- monoclinic GdY3Sc4O12 (space group Pm): DFT-PBEsol average volume per atom 12 A^3/atom
- monoclinic TlFeSe2 (space group C2/m), -2% uniaxial strain parallel to [010]: DFT-r2SCAN (remark: not the ground state; doubtful) average volume per atom 24 A^3/atom; vs expt.: unstrained TlFeSe2 (C2/m): volume 25.75 Å³/atom (diffraction)
- hexagonal AuBiO2 (space group P6_3/mmc): DFT-r2SCAN average volume per atom 18 A^3/atom
- rhombohedral HfZr2S3Se3 (space group R3): PET-MAD-S 1.6+D3(BJ) (machine-learned potential) average volume per atom 24 A^3/atom